* cubic LaH₂, under uniaxial strain of +1.5% in the [001] direction: DFT (PBEsol) mean atomic volume 14.7 Å³ per atom [expt.: unstrained LaH2 (Fm-3m): volume 15.00 Å³/atom (diffraction)]
* SnGeO₄ (Cmmm), under uniaxial strain of +1.5% in the [010] direction: DFT (r2SCAN) mean atomic volume 10.9 Å³ per atom
* V₄GeSn₃ (P2/m): PET-OMat-S (machine-learned potential) mean atomic volume 19.9 Å³ per atom
* Sb₄S₂TeSeI₄ (Pm): PBE+D3(BJ) mean atomic volume 30.8 Å³ per atom
* Cu3Sn (P-3m1), at 2 GPa: DFT-LDA mean atomic volume 14.3 Å³ per atom [expt.: Cu3Sn (Cmcm) at ambient pressure: volume 14.29 Å³/atom (293 K, diffraction)]
* Li-Mg compound LiMg₂ (P6̄2m): MEAM (force field) mean atomic volume 22.0 Å³ per atom
* Mn-Fe compound MnFe₃ (P4/mmm), -1% isotropic strain within the (110) plane: RPBE mean atomic volume 11.4 Å³ per atom
* yttrium indium gallium oxide (Y₂InGaO₆) (P6̄m2): DFT (r2SCAN) mean atomic volume 13.3 Å³ per atom
* rhombohedral BiFeO₃ (R3c), under 7.5 GPa: DFT (PBE) mean atomic volume 12.0 Å³ per atom [expt.: BiFeO3 (R3c) at ambient pressure: volume 12.47 Å³/atom (295 K, diffraction)]
* ruthenium cobalt silicide (RuCoSi₄) (P4/mmm), under 8 GPa: DFT-LDA mean atomic volume 12.9 Å³ per atom
* Li-Au-In-Pb compound Li₄AuInPb₂ (R3̄m): PET-OMat-S (machine-learned potential) mean atomic volume 19.4 Å³ per atom
* BiSbSTe₂ (Pm), +1.5% isotropic strain within the (001) plane: CHGNet 0.3.0 (machine-learned potential) (remark: doubtful: it relaxed to a cell whose proportions differ from the given one's by over 8%) mean atomic volume 36.3 Å³ per atom
* magnesium cadmium tin oxide (MgCdSn₂O₆) (R3), -1% isotropic strain within the (0001) plane: SevenNet-0+D3(BJ) (machine-learned potential) mean atomic volume 12.2 Å³ per atom
* BaTi2SnS6 (P4/mmm): PET-OMAD-S (machine-learned potential) mean atomic volume 21.0 Å³ per atom
* delta′-NbN (P6₃/mmc), under 15 GPa: PET-OMAD-S (machine-learned potential) mean atomic volume 10.0 Å³ per atom [expt.: NbN (P63/mmc) at ambient pressure: volume 10.55 Å³/atom (diffraction)]
* HfTiO4 (Pmn21), at 2 GPa: DFT (PBE) mean atomic volume 11.7 Å³ per atom
* Sc₂TiS₄Cl₂ (I4/mmm): DFT (PBE) mean atomic volume 28.9 Å³ per atom
* lithium iron oxide (LiFeO₂) (R3m): MACE-MPA-0 (machine-learned potential) (remark: not the ground state) mean atomic volume 10.1 Å³ per atom
* magnesium manganese aluminum selenide (Mg₂Mn₃AlSe₈) (R3̄m), +2% isotropic strain within the (112̄0) plane: DFT (PBEsol) mean atomic volume 22.3 Å³ per atom
* niobium sulfide (NbS₂) (Pa3̄), under 8 GPa: PBE+D3(BJ) mean atomic volume 17.2 Å³ per atom
* hafnium vanadium gold silicide (HfV₂Au₄Si₄) (Immm): DFT (PBE) mean atomic volume 16.7 Å³ per atom
* chromium iron oxide (CrFeO₃) (R3̄): DFT (PBE) mean atomic volume 10.0 Å³ per atom
* InGaBAs₃ (P3m1): RPBE mean atomic volume 23.5 Å³ per atom
* Hf₄Al₂CN (P3̄m1): DFT (PBEsol) mean atomic volume 15.8 Å³ per atom